Computed values

crystal & symmetry & system & theory & remark & result & measured \\
\hline
Sr2ScNbO6 & P21/c & - & r²SCAN & - & electronic contribution to the dielectric constant 4.51; lowest optical phonon frequency ω$_{opt}$(Γ) 80 1/cm; highest zone-centre phonon wavenumber with the longitudinal-optical (LO) correction 814 1/cm & - \\
B3 MgTe & - & (1 1 0) slab & the study of adsorption in HSE06+D4 (starting from r²SCAN's structures) & - & ΔE_O* (HSE06+D4) 1.03 eV; ΔE_S* (HSE06+D4) 0.22 eV; oxygen adsorption energy minus sulfur adsorption energy using HSE06 with the D4 dispersion correction 0.813 eV & - \\
La3Pt8Au & R3m & - & r²SCAN & - & cell volume per atom 19.4 Å^3/atom & - \\
Pt3Te8 & R-3 & - & r²SCAN+rVV10 & - & density 9.66 g/cm3; decomposition energy ΔE$_{d}$ (compound minus competing phases) 84 meV atom⁻¹; cohesion energy 3.76 eV/atom; electronic density of states at the Fermi level N(E$_{F}$) 0.51 per eV per atom & - \\
orthorhombic Ga$_{4}$Se$_{3}$ & #58 & - & HSE06 & - & calculated band gap E$_{g}$ 1.09 eV & - \\
monoclinic CaPt$_{3}$Si$_{2}$ & #12 & - & r²SCAN & - & rigidity modulus 51 GPa; E 137 GPa & - \\
Li2PtSb & F-43m & neutral Sb vacancy, Sb-rich & r²SCAN & - & formation energy 1.27 eV & - \\
L21 Ni$_{2}$MnIn & - & - & r²SCAN & - & magnetic moment per atom 1.21 μB per atom & saturation moment per atom = 1.1 μB (powder, ground-state spontaneous magnetisation) \\
orthorhombic Cu$_{16}$Cd$_{8}$Sn$_{7}$RuTe$_{16}$S$_{16}$ & #42 & - & r²SCAN+rVV10 & - & rigidity modulus 21 GPa; E 58 GPa & - \\
orthorhombic Y$_{3}$Ge$_{7}$ & #65 & (0 1 0) slab & r²SCAN & - & specific surface energy 0.80 J/m^2 & - \\
RhHg7As16 & P1 & - & r²SCAN+rVV10 & - & enthalpy of formation 0.08 eV/atom & - \\
Sc2In4O9 & P-3c1 & - & HSE06 & - & calculated band gap E$_{g}$ 4.06 eV & - \\
orthorhombic Y$_{2}$SbSe & #59 & - & r²SCAN & - & magnetic moment per atom 0.00 μB per atom & - \\
hexagonal Ti$_{2}$IrGa$_{3}$ & #194 & (0001) slab & r²SCAN & on the Ti side of (0001), next to Ti & dissociation barrier of adsorbed H$_{2}$ (r2SCAN) 0.05 eV; DFT-r2SCAN transition-state energy for bond cleavage in H$_{2}$ -0.14 eV & - \\
double perovskite La$_{2}$MgTiO$_{6}$ & - & - & r²SCAN & - & enthalpy of formation -3.58 eV/atom & - \\
hexagonal TaGe$_{2}$ & #180 & compare: mixture & RPBE & - & RPBE equilibrium volume 16.71 Å^3/atom; energy of formation E$_{f}$ at the RPBE level -0.181 eV/atom & volume = 15.79 Å³/atom (diffraction) \\
Y3HgSe2 & P-3m1 & - & r²SCAN+rVV10 & - & ⟨γ⟩_Wulff 0.94 J/m^2; particle flatness (Wulff model) 1; elongation of the equilibrium crystal shape 1.06; 5 nm particle formation energy -1.366 eV/atom & - \\
monoclinic Zn$_{3}$Al$_{2}$Te$_{6}$ & #5 & - & r²SCAN+rVV10 & - & magnetic moment per atom 0.00 μB per atom & - \\
CdAlSbS & R3m & Ge on Al's site & a hydrogen-like model (on r²SCAN+rVV10's band mass) & a hydrogen-like estimate & HSE06 ionization energy of the deepest defect level, measured from the nearer band edge 0.02 eV; germanium donor binding energy below the conduction band edge with the HSE06 hybrid functional 0.02 eV & - \\
monoclinic Cu$_{6}$Zn$_{3}$Sn$_{3}$Se$_{4}$S$_{8}$ & #8 & - & DD-RSH-CAM with spin-orbit coupling & - & calculated bandgap difference (lowest direct − fundamental, DD-RSH-CAM) 0.00 eV & - \\
Na2MgPb & P63/mmc & - & optB86b-vdW & - & magnetic moment per atom 0.00 μB per atom & - \\
monoclinic N$_{16}$PoS$_{15}$F$_{48}$ & #8 & - & HSE06+D3 & - & bandgap calculated with spin–orbit coupling (SOC) 2.56 eV; density 2.36 g/cm3; decomposition energy ΔE$_{d}$ (compound minus competing phases) 537 meV atom⁻¹ & - \\
thortveitite-type Mg2As2O7 & C2/m & (110) surface & the study of adsorption in HSE06+D4 (starting from r²SCAN's structures) & - & adsorption energy E$_{ads}$ of OH calculated using HSE06 with the D4 dispersion correction 2.18 eV & - \\
tetragonal Pt$_{15}$CuSi$_{8}$ & #119 & - & r²SCAN & - & cell volume per atom 15.4 Å^3/atom & - \\